Computed values

1. As3 C10 Ge3 Ta6 V8 (space group Pm): r2SCAN density 9.41 g/cc, formation energy with respect to competing phases 64 meV/atom
2. Al1 Co3 Fe2 (space group P4/nmm): r2SCAN bulk modulus B0 207 GPa
3. N11 Na1 Nb4 Sc2 Ti4 (space group P-3m1): r2SCAN atomic volume 10 Å3/atom
4. As1 Ca4 Hf1 S23 Sc7 Zr4 (space group P1), neutral vacant S site (Va_S), S-rich chemical potentials: r²SCAN+rVV10 ΔEf 4.0 eV
5. S8 Sn1 Zr4 (space group R-3m): r2SCAN elastic shear modulus 30 GPa, Young's modulus 73 GPa
6. InBrF2 (space group Cc): HSE06 calculated lowest direct bandgap 3.00 eV
7. As4 Hg7 I6 Sn1 (space group P213): r²SCAN+rVV10 bulk modulus B0 37 GPa
8. Cr1 Cu1 O4 (010) surface (space group P-1): r²SCAN+U+rVV10 specific surface energy 0.3 J m⁻²
9. Li2WO4-I: PBE0 magnetic moment per atom 0.0 Bohr magnetons per atom
10. Al1 Gd1 (110) surface (space group Pbcm): r2SCAN work function Φ 3.1 eV
11. Mg3Pt7Au4 (space group Cmmm): r2SCAN atomic volume 16 Å3/atom
12. CsPt3O6 (space group Cmcm), (001) surface: r2SCAN specific surface energy 0.3 J m⁻²
13. Fe5As4 (space group I4/m): r2SCAN density 7.29 g/cc, E_coh 3.96 eV atom⁻¹, total density of states (TDOS) at EF 0.379 per eV per atom
14. delafossite AgAlO2 (space group R-3m): an optimally tuned hybrid with spin-orbit coupling calculated band gap 3.5 eV [observed: optical gap = 3.6 eV (powder, diffuse reflectance)]
15. O2 Sc1 Tl1 (10-17) surface (space group R-3m): r²SCAN+rVV10 (remark: may be polar) specific surface energy 0.8 J m⁻²
16. Cu12Ga3Al (space group Im-3m): r2SCAN elastic shear modulus 46 GPa, Young's modulus 124 GPa